DFT results

Experiment gives WSi2 (I4/mmm) a shear modulus of 204 GPa and a Young's modulus of 467.9 GPa. When hexagonal tungsten silicide is calculated with CHGNet 0.3.0 (machine-learned potential), the Hill shear modulus is 18.86 GPa, the aggregate Young's modulus Y (VRH) is 53.99 GPa, the elastic constant C11 is 177.8 GPa, the elastic constant C12 is 116.5 GPa, the elastic constant C13 is 98.71 GPa and the elastic constant C33 is 201.7 GPa. We ran PET-MAD-S 1.6+D3(BJ) (machine-learned potential) on sulphur (S) in P3_221, no. 154 and found that its frequency of the lowest Γ-point optical mode (negative values denote imaginary frequencies) is 118.4 cm-1. We ran PBEsol on tantalum(V) oxide (Ta2O5) in Pbam, no. 55 (shear strain of +1.2% between the [100] and [010] directions) (remark: doubtful) and found that its hole eff. mass (directional harmonic avg.) is 5.138 m_0. We ran PET-MAD-S 1.6 (machine-learned potential) on ZnN4H8Br2 in C2/m (+2% biaxial strain in the (001) plane) and found that its atomic volume is 11 A^3/atom. We ran PBE+D3(BJ) on zinc-blende BP in F-43m (-1.5% uniaxial strain along [111], other dimensions held) and found that its energy difference ΔE with respect to the unstrained lattice is 3.617 meV atom⁻¹ and its uniaxial stress (+ tensile, − compressive) is -6.701 GPa. Measurements on SnTe (Fm-3m) at ambient pressure find a melting point of 1079 K (CRC Handbook value). We ran r2SCAN on NaCl-type tin monotelluride (under 3 GPa) and found that its melting point is 1127 K. We ran mBJ on ZrSi2N4 in I-42d, no. 122 and found that its calculated minimum vertical band gap is 3.779 eV. When InNaO in P4/mmm, no. 123 (+2% biaxial strain in (001), no Poisson relaxation) is calculated with PET-OMAD-S (machine-learned potential), the energy difference ΔE with respect to the unstrained lattice is 3.971 meV atom⁻¹ and the average in-plane stress (σ_xx + σ_yy)/2 (tensile > 0) is 1.789 GPa.